DFT results

trigonal PtAu₂InBi (P3m1) by r²SCAN+rVV10 -> V/N 24.2 Å³ per atom
monoclinic C₄H₄N₈ (P2₁/c) by r²SCAN+D3(BJ) -> V/N 10.2 Å³ per atom [experimental value: volume = 10.39 Å³/atom (93 K, diffraction)]
trigonal BaMgCu₂P₂ (P-3m1) by DFT (PBEsol) -> V/N 18.2 Å³ per atom
monoclinic TaNb₂W₃Al₂ (C2) by PET-OMat-S (machine-learned potential) -> V/N 16.6 Å³ per atom
tetragonal Co₅Al₄ (I4/mmm), -4.5% (001) biaxial strain by DFT (PBEsol) -> V/N 11.3 Å³ per atom
cubic Ti (titanium) (Im-3m) by DFT-LDA -> V/N 15.9 Å³ per atom [experimental value: volume = 17.68 Å³/atom (298 K, diffraction)]
cubic Zr₆PdGa (Pm-3) by DFT (PBEsol) -> V/N 19.7 Å³ per atom
rhombohedral ordered Sr₀.₅Ca₀.₅SO₄ (R-3), +1.6% strain applied along the [0001] axis by DFT (PBEsol) -> V/N 12.8 Å³ per atom